First-principles data

With DFT-PBE, we obtain for zirconium hafnium silicide (ZrHf3Si4) (space group Pmm2, orthorhombic) a longest center-to-vertex distance in the Si coordination polyhedron of 3.241 angstrom.
Calculations on orthorhombic perovskite SZO (space group Pnma, orthorhombic) ([010] axis strained uniaxially by +1.5%) with rev-vdW-DF2 yield a mean atomic volume of 14.2 Å³/atom. Experiment gives unstrained SrZrO3 (Pnma) a volume of 13.79 Å³/atom (diffraction).
With DFT (LDA), we obtain for C3Ge3Sn2V4 (space group P3m1, trigonal) a mean atomic volume of 16.0 Å³/atom.
Calculations on gallium aluminum oxide (GaAlO3) (space group R-3c, rhombohedral) with PBE0@PBE yield a calculated lowest direct band-gap energy E_dir of 5.477 eV. As measured, GaAlO3 (alloy, R-3c) has a band gap of 6.45 eV (film, XPS energy-loss onset).
With DFT-PBE, we obtain for GeHfNiSi (space group Pm, monoclinic) a mean atomic volume of 15.8 Å³/atom.
With DFT-PBE, we obtain for lanthanum nickel arsenide (LaNi4As2) (space group P4_2/mnm, tetragonal) a calculated band gap on the k-point mesh, which may exceed the true gap (0 if below 0.1 eV) of 0.00 eV.
With DFT-PBE, we obtain for calcium nitride bromide (space group R-3m, rhombohedral) a calculated band gap of 2.45 eV.
Calculations on Ge3Si6Sn7 (space group Pm, monoclinic) (under biaxial strain of +1.5% in the (010) plane) with DFT-PBEsol yield a mean atomic volume of 26.9 Å³/atom.
With DFT-PBE, we obtain for lanthanum niobate (space group P-4m2, tetragonal) a hole effective mass (harmonic mean over directions) of 7.536 mₑ.
Calculations on tin tungsten oxide (SnWO5) (space group I4mm, tetragonal) with DFT-PBE yield a mean atomic volume of 19.1 Å³/atom.
With DFT-PBEsol, we obtain for intermetallic ScTaNb2Mn2 (space group Imm2, orthorhombic) a longest center-to-vertex distance in the Ta coordination polyhedron of 3.163 angstrom.
With DFT-PBEsol, we obtain for Pb2STe (space group P4/mmm, tetragonal) (under +5.4% shear between [110] and [001]) a total energy per atom referenced to zero strain of 4.067 meV atom⁻¹ and a τ of 0.830 GPa.
Calculations on potassium gold sulfide (KAu3S2) (space group C2/m, monoclinic) (-2.25% (001) biaxial strain, out-of-plane dimension fixed) with HSE06@PBE yield a calculated band gap of 2.02 eV.
With PBE+D3(BJ), we obtain for Ga3Se2S (space group Cm) a mean atomic volume of 23.4 Å³/atom.
Calculations on cobalt nickel aluminum silicide (Co2Ni2AlSi7) (space group Fmm2, orthorhombic) with DFT-PBE yield a mean atomic volume of 13.2 Å³/atom.
With PET-OMat-S (machine-learned potential), we obtain for lithium magnesium bismuth oxide (LiMg14BiO16) (space group P4/mmm, tetragonal) (under biaxial strain of +1% in the (001) plane) a total energy per atom referenced to zero strain of 1.684 meV atom⁻¹ and a mean in-plane normal stress in the tension-positive convention of 2.560 GPa.